Calculations on Ti4Co5Pt (P4/mmm, tetragonal) with PBEsol yield a density of states N(E) averaged over approximately EF ± 0.2 eV of 0.963 states/eV per atom.
Calculations on aragonite-type lead carbonate with MACE-MPA-0 (machine-learned potential) yield an atomic volume of 14.4 Å3/atom. Experiment gives it a volume of 13.54 Å³/atom (diffraction).